As measured, Ir (Fm-3m) has a volume of 14.15 Å³/atom (diffraction). At the DFT (PBE) level, Ir (Im-3m) shows a mean atomic volume of 15.1 A^3/atom.
When Au (Fm-3m) is measured, the volume is 16.96 Å³/atom (diffraction). According to r2SCAN meta-GGA, Au (gold) (Fm-3m, no. 225) has a mean atomic volume of 17.6 A^3/atom.
According to DFT-LDA, KRbCd2O3 (R-3m, no. 166) (pressure: 2 GPa) has a mean atomic volume of 22.0 A^3/atom.
At the EAM (force field) level, Fe5Ni3Pt2 (R-3m, no. 166) shows a mean atomic volume of 11.6 A^3/atom.
At the CHGNet 0.3.0 (machine-learned potential) level, ordered Cd0.25Zn0.75O (Pm, no. 6) shows a mean atomic volume of 13.5 A^3/atom.
At the MACE-MPA-0 (machine-learned potential) level, ordered CdS0.25Se0.25Te0.5 (P3m1, no. 156) (biaxial ε_∥ = +0.75%, (0001) plane) shows a mean atomic volume of 32.8 A^3/atom.
At the vdW-DF-cx level, MgSnO2 (P3m1) shows a mean atomic volume of 15.7 A^3/atom.
At the DFT (PBEsol) level, TiMo3N4 (P-6m2) (+1.6% uniaxial strain along [11-20]) shows a mean atomic volume of 9.8 A^3/atom.
At the DFT (PBEsol) level, CoPd2Ni3 (C2) shows a mean atomic volume of 12.0 A^3/atom.
According to PBE+U, CuCrO2F2 (P21/m) has a mean atomic volume of 12.0 A^3/atom.
According to DFT (PBEsol), EuGe2 (europium digermanide) (P-3m1, no. 164) has a mean atomic volume of 22.3 A^3/atom.
According to DFT (PBEsol), Sn3SSe2 (P-3m1) (at 3 GPa) has a mean atomic volume of 24.1 A^3/atom.
At the DFT (PBE) level, Sn2Pb3Si3 (Pm) (-1.6% biaxial strain in the (001) plane) shows a mean atomic volume of 31.3 A^3/atom.
When unstrained HfB2 (P6/mmm) is measured, the volume is 9.90 Å³/atom (diffraction). According to DFT (PBEsol), AlB2-type hafnium diboride (P6/mmm, no. 191) (+1.5% uniaxial deformation along [0001]) has a mean atomic volume of 9.8 A^3/atom.
Experiment gives InNbO4 (P2/c) a volume of 11.96 Å³/atom (diffraction). According to DFT (PBEsol), InNbO4 (indium niobate) (Pban, no. 50) has a mean atomic volume of 11.5 A^3/atom.
At the SevenNet-0 (machine-learned potential) level, Al5P2As2Sb (R3m) shows a mean atomic volume of 23.4 A^3/atom.